Simulation summary

At the DFT-PBEsol level, CaSnS2 [P4/mmm] (on the lattice of CaSnSe2) shows a lowest zone-center optical phonon frequency (negative if imaginary) of -90.56 1/cm.
Experimentally, CuCNS (P63mc) has a band gap of 3.6 eV. At the DFT-HSE06 level, 2H β-CuCNS shows a computed band gap of 3.21 eV.
According to DFT-PBEsol, SrRh2P2 [I4/mmm] has an electronic DOS in a window of about ±0.2 eV centered on the Fermi energy of 0.584 states/eV per atom, a Hill-averaged shear modulus GH of 43.44 GPa, a polycrystalline Young's modulus (Hill) of 113.2 GPa, a C11 of 200.1 GPa, a C12 of 83.55 GPa and a C13 of 65.61 GPa.
According to DFT-r2SCAN, Cu2CdGeS2Se2 [Fmm2] (-3.6% biaxial strain in the (001) plane) has a strain energy Es of 14.96 meV atom⁻¹ and a mean in-plane normal stress in the tension-positive convention of -3.199 GPa.
At the DFT-PBEsol level, BaZn2SnGe [Imm2] shows a heat of formation of -0.36 eV atom⁻¹.
At the DFT-PBEsol level, InAl2BN4 [P-42m] shows an atomic volume of 10.2 Å3/atom.
At the r²SCAN+SOC level, NbTi3C2 [Pm] shows a heat of formation of -0.72 eV atom⁻¹.
At the WC level, Na3AuTe2 [R-3c] shows a CBM effective mass of 0.24 m_e.
According to DFT-r2SCAN, MgZn4Se2Te3 [R3m] has a heat of formation of -0.73 eV atom⁻¹.
At the DFT-HSE06 level, Rb5NaSOTe [P4mm] shows a computed band gap of 2.12 eV.
At the MACE-MPA-0 (machine-learned potential) level, Ba2Y2Ag2SeS5 [Cm] shows a B0 of 52 GPa.
According to TM, ZnY2ScN [P4/mmm] has a computed band gap of 0.00 eV.
According to DFT-r2SCAN, YZrPb [P4/nmm] (remark: without LO-TO splitting) has a highest-frequency Γ mode without LO–TO splitting of 210 1/cm.
At the DFT-PBEsol level, PbMnF6 [R-3m] shows a heat of formation of -2.39 eV atom⁻¹.
According to DFT-PBEsol, Sc2SbTe [R3m] has a bulk resistivity at room temperature of 46.9 μΩ-cm.
In the lab, ZnSnO3 (R-3) shows an optical gap of 3.7 eV (at an unstated temperature, by optical absorption). According to DFT-HSE06, ilmenite-type zinc metastannate [R-3] has a computed band gap of 3.23 eV.
At the DFT-r2SCAN level, Si2GeSn [Cm] shows an atomic volume of 19.5 Å3/atom.
At the DFT-PBEsol level, Lu2SiS [R-3m] shows a heat of formation of -1.35 eV atom⁻¹.
At the DFT-PBEsol level, RbK3In4Pb2Sn2 [I4mm] shows an atomic volume of 33.9 Å3/atom.
As measured, unstrained Ag3PS4 (Pmn21) has a volume of 21.32 Å³/atom (diffraction). At the DFT-PBEsol level, silver thiophosphate [Pmn2_1] (-1% biaxial strain in the (100) plane) shows an atomic volume of 20.5 Å3/atom.
According to DD-r²SCANH, Sr2Ca2SbBiO [I4mm] (-1% uniaxial strain along [001]) has a computed band gap of 1.75 eV.
At the rev-vdW-DF2 level, CrAsS4 [C2/m] shows a net magnetization of 0.39 μ_B/atom.
According to EAM (force field), Mo2Ag2Cu [I4mm] (remark: doubtful: it relaxed to a cell whose proportions differ from the given one's by over 8%) has a lowest zone-center optical phonon frequency (negative if imaginary) of 72.09 1/cm.
At the PET-OMat-S (machine-learned potential) level, Ti2HfN3 [Immm] shows a Hill-averaged shear modulus GH of 144.8 GPa, a polycrystalline Young's modulus (Hill) of 365.3 GPa, a ν_VRH of 0.262, a polycrystalline longitudinal elastic wave velocity vl of 7.301 km/s, an isotropic aggregate VS of 4.149 km/s and a Debye temperature ΘD from the average sound velocity of 629.0 K.